Calculated properties

Within r2SCAN meta-GGA, Zr₃In₂S₆ (No. 12) ((010) plane strained biaxially by -0.75%) is found to have a D(E) averaged from about 0.4 eV below to about 0.4 eV above E_F of 0.381 states/eV per atom, an E(ε) − E(0) of 0.882 meV/atom and an average in-plane normal stress (+ tensile, − compressive) of -0.721 GPa.
Ir₅CoAl₄ (No. 123) was studied in DFT (PBEsol), where its ΔE_f equals -0.70 eV atom⁻¹.
Within r2SCAN-L, Cd6Ni (R-3) is found to have a D(E) averaged from about 0.2 eV below to about 0.2 eV above E_F of 0.319 states/eV per atom.
Within HSE06 hybrid DFT, Mn₃Sn₂ (No. 62) ([100], [010] shear strain component = +1.8%) is found to have a net magnetization of 2.51 Bohr magnetons per atom.
CaAg₂Ge₂ (No. 139) ((001) plane strained biaxially by +3%) was studied in r2SCAN meta-GGA, where its strain along the (001) plane normal equals -2.850 %.
Within PET-MAD-S 1.6 (machine-learned potential), Ti₂RuNiBi₂ (No. 122) ((001) plane strained biaxially by +1.6%) is found to have a volume per atom of 19.6 A^3/atom.
Within r2SCAN meta-GGA, MnFeCo₂Ni₄ (No. 25) ((001) plane strained biaxially by -1.5%) is found to have a net magnetization of 1.59 Bohr magnetons per atom.
LaY4ScO9 (Cm) was studied in DFT (PBEsol) (remark: doubtful), where its directionally averaged hole effective mass (harmonic mean) equals 3.745 m0.
BiNbO4 (I41/amd) was studied in DFT (PBEsol), where its bulk elastic modulus equals 122 GPa.
HfPtSi (No. 189) was studied in r2SCAN meta-GGA, where its volume per atom equals 16.1 A^3/atom. Experiment gives HfPtSi (Pnma) a volume of 15.91 Å³/atom (diffraction).
C13H10N4Te5 (C2) (-0.75% biaxial strain in the (010) plane) was studied in r2SCAN+D4+SOC, where its directionally averaged hole effective mass (harmonic mean) equals 1.357 m0.
Ag₄Cd₅Al (No. 123) was studied in MACE-MPA-0 (machine-learned potential), where its volume per atom equals 19.6 A^3/atom.
Within DFT (PBEsol), AgBiTe (No. 15) (remark: without LO-TO splitting) is found to have a highest phonon wavenumber at q = 0 (without LO–TO splitting) of 159 cm^-1.
TaRuFeIn (No. 216) (lattice fixed to that of TaRuFeAl) was studied in r2SCAN+rVV10, where its largest atomic spin magnetic moment equals 0.000 μ_B.
ordered CdSe₀.₈Te₀.₂ (No. 160) was studied in Stillinger-Weber (force field), where its volume per atom equals 28.9 A^3/atom.
bismuth selenoiodide (No. 11) (under biaxial strain of +1% in the (100) plane, other dimensions fixed) was studied in r2SCAN+D3(BJ), where its E(ε) − E(0) equals 1.141 meV/atom and its average in-plane normal stress (+ tensile, − compressive) equals 0.529 GPa.
Ru₆AgCu (No. 12) was studied in DFT (PBEsol), where its wavenumber of the lowest-lying optical phonon at the Brillouin zone centre (negative if imaginary) equals 116.7 cm^-1.
Within PET-OMat-S (machine-learned potential), FePd₂Se₂ (No. 72) ([010] axis strained uniaxially by -1.6%) is found to have an E(ε) − E(0) of 1.465 meV/atom and a uniaxial normal stress (compression negative) of -1.820 GPa.
TaRu₄ (No. 87) was studied in MACE-MPA-0 (machine-learned potential), where its wavenumber of the lowest-lying optical phonon at the Brillouin zone centre (negative if imaginary) equals 95.96 cm^-1.
Pb₃Si₁₃ (No. 160) ([0001] axis strained uniaxially by +3%) was studied in DFT (PBEsol), where its D(E) averaged from about 0.4 eV below to about 0.4 eV above E_F equals 0.213 states/eV per atom, its E(ε) − E(0) equals 6.632 meV/atom and its uniaxial normal stress (compression negative) equals 2.832 GPa.
Within HSE06 hybrid DFT, BaAgAsO4 (P-42c) is found to have a calculated smallest valence-to-conduction band gap at the same k-point of 3.744 eV and a median optical excitation energy of 11.08 eV.
Cr₂Cu₂SbS₆ (No. 12) (uud spin arrangement) was studied in HSEsol, where its largest atomic spin magnetic moment equals 2.716 μ_B.
Ta₂CrGe₃C₆ (No. 156) (lattice fixed to that of Ta₂TiGe₃C₆) was studied in PBEsol+SOC, where its D(E) averaged from about 0.4 eV below to about 0.4 eV above E_F equals 0.356 states/eV per atom, its largest atomic spin magnetic moment equals 2.001 μ_B and its magnitude of the largest atomic orbital magnetic moment equals 0.017 μ_B.
C₄H₇I₂NSe₂ (No. 9) was studied in r2SCAN meta-GGA (remark: without LO-TO splitting), where its highest phonon wavenumber at q = 0 (without LO–TO splitting) equals 3170 cm^-1.